Simulation summary

SnSi$_{5}$C$_{6}$ (P31m, trigonal)
functional: GFN1-xTB (tight binding)
volume: 11.6 Å³ per atom

monteponite (cadmium oxide)
functional: DFT (PBE)
volume: 13.7 Å³ per atom
experiment: volume = 12.94 Å³/atom (diffraction)